rhombohedral CoAl in R-3m, spin polarisation off
functional: DFT (PBEsol)
volume per atom: 11.8 Å^3/atom

MnTe in P63/mmc, at 2 GPa
functional: DFT (PBEsol)
volume per atom: 20.5 Å^3/atom
experiment: MnTe (P63/mmc) at ambient pressure: volume = 25.08 Å³/atom (diffraction)